EAM (force field) gives TaWMo₂ (Fm-3m, cubic) a longitudinal speed of sound in a polycrystal of 5.327 km/s, a transverse speed of sound in a polycrystal of 2.809 km/s and an elastic Debye temperature of 369.0 K. GGA-PBEsol predicts that B₂AsSb (R3m, rhombohedral) (-3% strain applied along the [0001] axis) has a longitudinal speed of sound in a polycrystal of 6.757 km/s, a transverse speed of sound in a polycrystal of 4.199 km/s and an elastic Debye temperature of 553.7 K. When Si (Fd-3m) is measured, the transverse speed of sound is 5.84 km/s (approximate, anisotropic) and the Debye temperature is 630 K (approximate value). When Si (diamond structure, Fd-3m) is measured, the longitudinal speed of sound is 8433 m/s. GGA-PBE gives hexagonal diamond Si (P63/mmc) a longitudinal speed of sound in a polycrystal of 8.648 km/s, a transverse speed of sound in a polycrystal of 5.192 km/s and an elastic Debye temperature of 625.7 K. Experimentally, unstrained AlAs (F-43m) has a longitudinal speed of sound of 5.7 km/s (approximate, derived from GaAs/AlAs superlattice line frequencies with elastic model, along growth axis, Raman folded acoustic phonons). Experimentally, unstrained AlAs (sphalerite, F-43m) has a Debye temperature of 417 K. GGA-PBEsol gives AlAs (-0.75% isotropic strain within the (110) plane) a longitudinal speed of sound in a polycrystal of 5.864 km/s, a transverse speed of sound in a polycrystal of 3.260 km/s and an elastic Debye temperature of 381.9 K. Experiment gives unstrained SiO2 (amorphous) a longitudinal speed of sound of 5.96 km/s (typical value for silica optical fibre) and a transverse speed of sound of 3.76 km/s. Experiment gives unstrained SiO2 (quartz, P3121) a Debye temperature of 586 K (single crystal). GGA-PBEsol gives beta-cristobalite SiO2 (I-42d) (-1.5% biaxial strain in the (110) plane) a longitudinal speed of sound in a polycrystal of 5.233 km/s, a transverse speed of sound in a polycrystal of 3.482 km/s and an elastic Debye temperature of 462.6 K. GGA-PBEsol gives NaCl-type BaSe (-1.5% isotropic strain within the (001) plane) a longitudinal speed of sound in a polycrystal of 3.844 km/s, a transverse speed of sound in a polycrystal of 2.147 km/s and an elastic Debye temperature of 219.0 K. Experiment gives Pt (Fm-3m) a longitudinal speed of sound of 4152 m/s (polycrystal), a transverse speed of sound of 1.67 km/s (polycrystal, 293 K) and a Debye temperature of 220 K (calorimetric, from heat capacity at moderate temperatures). PET-MAD-S 1.6 (machine-learned potential) gives Pt a longitudinal speed of sound in a polycrystal of 3.473 km/s, a transverse speed of sound in a polycrystal of 1.175 km/s and an elastic Debye temperature of 159.8 K. PET-OMAD-S (machine-learned potential) predicts that NbRuSi (F-43m, cubic) has a longitudinal speed of sound in a polycrystal of 5.679 km/s, a transverse speed of sound in a polycrystal of 2.241 km/s and an elastic Debye temperature of 296.1 K. Measurements on TiC (Fm-3m) find a longitudinal speed of sound of 10.09 km/s (ceramic, 96% dense, pulse-echo ultrasonic), a transverse speed of sound of 6.1 km/s (ceramic, 96% dense, pulse-echo ultrasonic) and a Debye temperature of 845 K (calorimetric). PET-MAD-S 1.6 (machine-learned potential) gives rock-salt TiC (Fm-3m, cubic) a longitudinal speed of sound in a polycrystal of 9.994 km/s, a transverse speed of sound in a polycrystal of 6.053 km/s and an elastic Debye temperature of 916.9 K. In experiments on ZnSe (F-43m), the longitudinal speed of sound is 4.37 km/s, the transverse speed of sound is 2.46 km/s and the Debye temperature is 276 K (calorimetric, T→0 limit from published cryogenic heat capacities). GGA-PBEsol gives ZnSe a longitudinal speed of sound in a polycrystal of 4.414 km/s, a transverse speed of sound in a polycrystal of 2.331 km/s and an elastic Debye temperature of 275.2 K. PET-OMAD-S (machine-learned potential) gives BaH₂ (Fm-3m, cubic) a longitudinal speed of sound in a polycrystal of 3.868 km/s, a transverse speed of sound in a polycrystal of 2.256 km/s and an elastic Debye temperature of 273.4 K. GGA-PBEsol gives In₂AlP₃ (Imm2, orthorhombic) a longitudinal speed of sound in a polycrystal of 5.442 km/s, a transverse speed of sound in a polycrystal of 2.978 km/s and an elastic Debye temperature of 344.7 K. GGA-PBEsol predicts that Be₂ZnCu₃ (P-3m1, trigonal) has a longitudinal speed of sound in a polycrystal of 5.604 km/s, a transverse speed of sound in a polycrystal of 2.849 km/s and an elastic Debye temperature of 433.5 K. When Pb (Fm-3m) at ambient pressure is measured, the longitudinal speed of sound is 1960 m/s (298 K, rolled) and the transverse speed of sound is 690 m/s (polycrystal, 293 K, isotropic, unbounded solid). When Pb (fcc, Fm-3m) at ambient pressure is measured, the Debye temperature is 102 K. PET-OMAD-S (machine-learned potential) predicts that Pb (Fm-3m, cubic) (pressurized to 2 GPa) has a longitudinal speed of sound in a polycrystal of 2.283 km/s, a transverse speed of sound in a polycrystal of 0.911 km/s and an elastic Debye temperature of 100.4 K. GGA-PBEsol predicts that ScGaN₂ (P3m1, trigonal) (-1% isotropic strain within the (0001) plane) has a longitudinal speed of sound in a polycrystal of 7.198 km/s, a transverse speed of sound in a polycrystal of 3.517 km/s and an elastic Debye temperature of 504.8 K. Measurements on unstrained BN (wurtzite, P63mc) find a longitudinal speed of sound of 16000 m/s (orientational average, inelastic X-ray scattering), a transverse speed of sound of 11.45 km/s (orientational average, inelastic X-ray scattering) and a Debye temperature of 1400 K (300 K). GGA-PBEsol predicts that w-BN (-3.6% isotropic strain within the (10-10) plane) has a longitudinal speed of sound in a polycrystal of 16.83 km/s, a transverse speed of sound in a polycrystal of 10.73 km/s and an elastic Debye temperature of 1988 K. In the lab, unstrained InP (F-43m) shows a longitudinal speed of sound of 4.99 km/s and a transverse speed of sound of 3.08 km/s. In the lab, unstrained InP (zincblende, F-43m) shows a Debye temperature of 321 K (0 K). GGA-PBEsol gives InP (+0.75% isotropic strain within the (111) plane) a longitudinal speed of sound in a polycrystal of 4.754 km/s, a transverse speed of sound in a polycrystal of 2.612 km/s and an elastic Debye temperature of 294.1 K. In experiments on AlSb (F-43m), the longitudinal speed of sound is 4.91 km/s, the transverse speed of sound is 2.84 km/s and the Debye temperature is 292 K (referred to 0 K). GGA-PBE gives AlSb (F-43m) a longitudinal speed of sound in a polycrystal of 4.639 km/s, a transverse speed of sound in a polycrystal of 2.669 km/s and an elastic Debye temperature of 283.6 K. GGA-PBEsol predicts that Al₄As₃N (P-43m, cubic) has a longitudinal speed of sound in a polycrystal of 6.314 km/s, a transverse speed of sound in a polycrystal of 3.472 km/s and an elastic Debye temperature of 432.3 K. GGA-PBEsol predicts that Nb₄Fe₃RuSb₄ (P-43m, cubic) has a longitudinal speed of sound in a polycrystal of 5.738 km/s, a transverse speed of sound in a polycrystal of 3.026 km/s and an elastic Debye temperature of 387.5 K. As measured, unstrained ZnS (F-43m) has a transverse speed of sound of 2.776 km/s (295 K, Voigt-Reuss-Hill average of measured elastic constants). As measured, unstrained ZnS (phase not stated) has a longitudinal speed of sound of 5.47 km/s and a Debye temperature of 315 K. GGA-PBEsol predicts that wurtzite ZnS (P63mc) (-3% biaxial strain in the (0001) plane) has a longitudinal speed of sound in a polycrystal of 5.606 km/s, a transverse speed of sound in a polycrystal of 2.775 km/s and an elastic Debye temperature of 351.2 K. DFT-LDA predicts that SrLa3 (Pm-3m) has a longitudinal speed of sound in a polycrystal of 2.799 km/s, a transverse speed of sound in a polycrystal of 1.620 km/s and an elastic Debye temperature of 163.2 K. DFT-LDA gives LiCuGa₂Te₄ (I-4, tetragonal) a longitudinal speed of sound in a polycrystal of 3.631 km/s, a transverse speed of sound in a polycrystal of 1.903 km/s and an elastic Debye temperature of 211.7 K. In the lab, CsBr (Pm-3m) shows a longitudinal speed of sound of 2.478 km/s (CsCl type, single crystal, 298 K, Hill average of single-crystal constants, ultrasonic pulse), a transverse speed of sound of 1.408 km/s (CsCl type, single crystal, 298 K, Hill average of single-crystal constants, ultrasonic pulse) and a Debye temperature of 136.6 K (CsCl structure, 300 K, from elastic constants, Hill average of single-crystal constants). PET-OMAD-S (machine-learned potential) gives CsCl-type CsBr (Pm-3m) a longitudinal speed of sound in a polycrystal of 2.434 km/s, a transverse speed of sound in a polycrystal of 1.398 km/s and an elastic Debye temperature of 137.4 K. Measurements on Nb0.5Mo0.5 (alloy, bcc, Im-3m) find a Debye temperature of 380 K (calorimetric). GGA-PBE gives NbMo (Pm-3m, cubic) (superlattice with a 1 + 1 repeat) a longitudinal speed of sound in a polycrystal of 5.878 km/s, a transverse speed of sound in a polycrystal of 2.913 km/s and an elastic Debye temperature of 379.9 K. GGA-PBEsol predicts that InAlP2 (P3m1) (-3% biaxial strain in the (0001) plane) has a longitudinal speed of sound in a polycrystal of 5.983 km/s, a transverse speed of sound in a polycrystal of 3.083 km/s and an elastic Debye temperature of 368.1 K. PET-OMAD-S (machine-learned potential) predicts that Na2O (Fm-3m) has a longitudinal speed of sound in a polycrystal of 6.060 km/s, a transverse speed of sound in a polycrystal of 3.512 km/s and an elastic Debye temperature of 479.4 K. GGA-PBEsol gives Mg2SiSe4 (Fd-3m) a longitudinal speed of sound in a polycrystal of 4.948 km/s, a transverse speed of sound in a polycrystal of 2.639 km/s and an elastic Debye temperature of 313.4 K. PET-OMat-S (machine-learned potential) predicts that CoAgAl₂ (Fm-3m, cubic) has a longitudinal speed of sound in a polycrystal of 5.267 km/s, a transverse speed of sound in a polycrystal of 2.460 km/s and an elastic Debye temperature of 342.4 K. PET-OMAD-S (machine-learned potential) gives L12 ScGa₃ a longitudinal speed of sound in a polycrystal of 4.512 km/s, a transverse speed of sound in a polycrystal of 2.473 km/s and an elastic Debye temperature of 322.1 K. EAM (force field) gives Mo₃Ti (Pm-3n, cubic) a longitudinal speed of sound in a polycrystal of 6.625 km/s, a transverse speed of sound in a polycrystal of 3.597 km/s and an elastic Debye temperature of 470.7 K. GGA-PBEsol gives cubic Li₃Sb (-1.5% strain applied along the [111] axis) a longitudinal speed of sound in a polycrystal of 4.589 km/s, a transverse speed of sound in a polycrystal of 2.862 km/s and an elastic Debye temperature of 366.3 K.